ordered PbS₀.₅Se₀.₅ (space group R-3m) by LDA (remark: without LO-TO splitting) -> highest optical phonon frequency at Γ 197 cm^-1
alpha-CsCl (space group Pm-3m), +1.5% biaxial strain in the (001) plane by LDA (remark: without LO-TO splitting) -> highest optical phonon frequency at Γ 106 cm^-1 [expt.: CsCl (Pm-3m): highest zone-centre phonon 101 cm⁻¹ (film, far-infrared transmission)]
GeTiO₄ (space group F-43m) by PBE (remark: without LO-TO splitting) -> highest optical phonon frequency at Γ 994 cm^-1
ordered Cd₀.₅Zn₀.₅O (space group P3m1), (0001) in-plane biaxial strain of +2% by PBE+D3 (remark: without LO-TO splitting) -> highest optical phonon frequency at Γ 501 cm^-1
BaSi₂ (space group P6/mmm), at a pressure of 1.5 GPa by RPBE (remark: without LO-TO splitting) -> highest optical phonon frequency at Γ 391 cm^-1 [expt.: BaSi2 (orthorhombic, Pnma): highest zone-centre phonon 486 cm⁻¹ (film, Raman microscopy)]
MoReS₄, 2D form, uniaxial strain εxx = +1%, x ∥ shortest lattice vector by r²SCAN (remark: without LO-TO splitting) -> highest optical phonon frequency at Γ 425 cm^-1
LiFeP (space group P4/nmm), uniaxially strained by +3% along [001], zero transverse strain by PET-MAD-S 1.6 (machine-learned potential) (remark: without LO-TO splitting) -> highest optical phonon frequency at Γ 402 cm^-1
Au3In4 (space group I4/mmm) by PET-OMat-S (machine-learned potential) (remark: without LO-TO splitting) -> highest optical phonon frequency at Γ 117 cm^-1
WTeSe₆ (space group R-3) by PET-OMAD-S (machine-learned potential) (remark: without LO-TO splitting) -> highest optical phonon frequency at Γ 234 cm^-1
CoPtB₂ (space group Amm2) by SevenNet-l3i5 (machine-learned potential) (remark: without LO-TO splitting) -> highest optical phonon frequency at Γ 683 cm^-1
CdAs₂ (space group I4₁22) by PW91 (remark: without LO-TO splitting) -> highest optical phonon frequency at Γ 252 cm^-1
Ta₂O₅ (space group Cmmm), (100) in-plane biaxial strain of +2% by PBEsol (remark: without LO-TO splitting) -> highest optical phonon frequency at Γ 822 cm^-1